Within DFT (PBE), the (100) face of Ruddlesden–Popper caesium tetrachlorocadmate (10.8-Å-thick slab) is found to have an EA of 2.83 eV.
The (100) surface of Ag2Se (Cmcm) (4.6 Å film) was studied in DFT (PBEsol), where its EA equals 3.74 eV.
A sheet of ZrTiP2Cl2 (Pm) (1 layer) was studied in r2SCAN+D3(BJ) (remark: doubtful), where its EA equals 4.81 eV.
Within r2SCAN meta-GGA, the (110) surface of H4NBr (P-43m) (5.6 Å film) is found to have an EA of 1.49 eV.
Within DFT (PBEsol), Ta_Nb in a sheet of NbReS4 (dopant: Ta, 16.7%) is found to have an EA of 4.40 eV.
Within HSE06@PBE, a sheet of In2SeS (R3m) (2 layers) (remark: doubtful) is found to have an EA of 4.23 eV.
The (001) face of WSBr (F-43m) (5.0-Å-thick slab) was studied in PW91, where its EA equals 4.21 eV.
An ultrathin sheet of tungsten(IV) sulfide (WS2) was studied in r2SCAN meta-GGA, where its EA equals 4.02 eV.
Within DFT (PBE), the (10-10) face of GaSc2N3 (P-3m1) (5.5-Å-thick slab) is found to have an EA of 3.32 eV.
The (001) face of CsBSe3 (P21/c) (5.9-Å-thick slab) was studied in DFT (PBEsol), where its EA equals 2.97 eV.
The (11-20) face of ordered MgS0.5Se0.5 (R-3m) (9.4-Å-thick slab) was studied in DFT (PBE), where its EA equals 3.75 eV.
A sheet of MgCdCl2Br2 (Cm) (3 layers) was studied in RPBE+D3 (remark: doubtful), where its EA equals 3.54 eV.
Within r2SCAN+D3(BJ), the (11-20) face of Cd3Zn2S3Se2 (R3m) (6.1-Å-thick slab) is found to have an EA of 3.82 eV.
The (100) face of ordered Sr0.5Ca0.5H2 (Pmn21) (5.6-Å-thick slab) was studied in DFT (PBE), where its EA equals 1.18 eV.
A sheet of BiSbSe2Te was studied in PBE+D3, where its EA equals 4.63 eV.
The (100) face of hafnium germanate (HfGeO4) (Cmmm) (13.1-Å-thick slab) was studied in DFT (PBE), where its EA equals 6.85 eV.
An ultrathin sheet of zinc gallium sulfide (ZnGa2S4) (R-3m) (1-layer) was studied in PBE+D3(BJ), where its EA equals 4.03 eV.
Within DFT (PBEsol), the (100) face of NaLaCd4P4 (P2/m) (14.0-Å-thick slab) is found to have an EA of 3.42 eV.
Within DFT (PBE), the (0001) face of beta-trigermanium tetranitride (6.2-Å-thick slab) is found to have an EA of 5.12 eV.
Experiment gives the (100) surface of Ga2O3 (C2/m) an electron affinity of 4 eV (single crystal, (100) face, photoemission spectroscopy). Within r2SCAN meta-GGA, the (100) face of monoclinic gallium sesquioxide (17.9-Å-thick slab) is found to have an EA of 4.49 eV.
Within TPSS, an ultrathin sheet of hafnium(IV) sulfide (HfS2) is found to have an EA of 5.14 eV.
Within DFT (PBEsol), the (11-20) face of CdZnAsI (R3m) (4.4-Å-thick slab) is found to have an EA of 3.29 eV.
Within r2SCAN+rVV10, an ultrathin sheet of BiSbSeTe2 (P2/m) (2L) is found to have an EA of 4.48 eV.
The (11-20) face of wurtzite Si0.5Ge0.5 (H-passivated thin film, t = 5.9 Å) was studied in r2SCAN meta-GGA, where its EA equals 2.76 eV.
As measured, ZrO2 (phase not stated) has an electron affinity of 2.5 eV. Within DFT (PBE), the (010) face of monoclinic zirconium(IV) oxide (7.9-Å-thick slab) is found to have an EA of 1.69 eV.
Within DFT (PBE), the (001) face of rock-salt caesium chloride (10.4-Å-thick slab) is found to have an EA of 1.08 eV.
Within HSE06@PBE, the (100) face of ordered Ga0.8Al0.2As (Imm2) (6.0-Å-thick slab) is found to have an EA of 4.60 eV.
Within DFT (PBEsol), a sheet of MoS2 is found to have an EA of 4.18 eV.
The (010) face of ordered In0.5Ga0.5As (Cm) (6.3-Å-thick slab) was studied in DFT-LDA, where its EA equals 4.65 eV.
An ultrathin sheet of ordered WS1.75Te0.25 (Cm) (2L) was studied in PBE+D3(BJ) (remark: doubtful), where its EA equals 4.57 eV.
Within DFT (PBE), the (11-20) face of bismuth antimonide (BiSb) (R3m) (6.7-Å-thick slab) is found to have an EA of 4.26 eV.
A sheet of Bi2Te2Se (R3m) (2 layers) was studied in PBE+D3(BJ) (remark: doubtful), where its EA equals 4.23 eV.